Computed values

Cu2Ge3Y3 (space group P-62m, No. 189) by GGA-PBE → crystal density 5.98 g/cm³, formation energy ΔE_cp relative to the most competing phases 147 meV per atom, cohesive energy (E_coh) 4.46 eV/atom, Fermi-level density of states 0.69 per eV per atom
K5Nd2Te3 (space group R-3m, No. 166) by r²SCAN (remark: 4f moments left out) → magnetic moment per atom 0.0 μ_B/atom
F12Mn4Rb3 (space group P4/mmm, No. 123) by r²SCAN (remark: the magnetic order is undecided) → magnetic moment per atom 0.0 μ_B/atom
Br4CoCs2 (space group Pnma, No. 62) by r²SCAN → formation enthalpy -1.5 eV/atom
MnP-type CoP by r²SCAN → V/N 11 Å³ per atom; vs observed: volume = 11.66 Å³/atom (diffraction)
2-MnP4 (space group P-1) by r2SCAN+rVV10 → formation enthalpy -0.4 eV/atom
O11P2V4 (space group P-1, No. 2) by r²SCAN → calculated minimum direct band gap 0.60 eV
Hf2O6Pb (space group P4_2/mnm, No. 136) by r²SCAN → crystal density 9.32 g/cm³, formation energy ΔE_cp relative to the most competing phases 52 meV per atom, cohesive energy (E_coh) 6.42 eV/atom
PbB2O4 (space group Pbcn) by r2SCAN, Reuss's bound at 300 K → r2SCAN Reuss-averaged bulk modulus at 300 K 42.2 GPa
MgMnO4Ti (space group Imma, No. 74) by r2SCAN+U → V/N 11 Å³ per atom
POCl3 (space group Pnma) by r2SCAN+D4 → V/N 24 Å³ per atom
Br2Cl4Cu (space group P-1, No. 2) by GGA-PBE → largest local moment 0.42 μB, J_s 0.00 T, energy of the lowest non-ferromagnetic order relative to the ferromagnetic state -5.8 meV per magnetic atom
Nb2Ni2Be15 (space group R-3m) by r²SCAN → crystal density 4.22 g/cm³, formation energy ΔE_cp relative to the most competing phases -3 meV per atom, cohesive energy (E_coh) 4.44 eV/atom, Fermi-level density of states 0.30 per eV per atom
Al2V3Mo7O18 (space group P1) by HSE → calculated band gap E_g 1.6 eV
BaCoO2 (space group P3121) by r²SCAN → calculated minimum direct band gap 0.88 eV
CrO3V (space group R3c, No. 161), start: HSE06 by G0W0 from HSE06 → HSE06+G0W0 band gap 3.27 eV, minimum spin-conserving direct band gap (HSE06+G0W0) 3.29 eV, CBM spin splitting ΔE_CBM (G₀W₀/HSE06) 0.00 eV, valence band edge spin splitting (HSE06+G0W0) 0.00 eV
BaLa2S5Zn (space group I4/mcm, No. 140) by HSE → calculated minimum direct band gap 2.29 eV
InKPt2 (space group I-42d, No. 122) by r²SCAN → formation enthalpy 0.1 eV/atom
BeF3K (space group Pbcm, No. 57) by r2SCAN+rVV10 → V/N 13 Å³ per atom
BiLaMnO (space group P4/nmm, No. 129) by r2SCAN+rVV10 → V/N 22 Å³ per atom
GaMnO5Sr2 (space group Cmc2_1, No. 36) by r²SCAN → crystal density 5.45 g/cm³, formation energy ΔE_cp relative to the most competing phases 49 meV per atom, cohesive energy (E_coh) 5.22 eV/atom
Br3INb (space group C2, No. 5) by DD-r2SCANH with spin-orbit coupling → DD-r²SCANH direct–fundamental gap difference E_g,dir − E_g 0.01 eV
F4Fe (space group Fdd2, No. 43) by r2SCAN+U+rVV10 → crystal density 3.78 g/cm³, formation energy ΔE_cp relative to the most competing phases 33 meV per atom
GeK2Pt3 (space group Cmcm, No. 63) by r²SCAN → magnetic moment per atom 0.0 μ_B/atom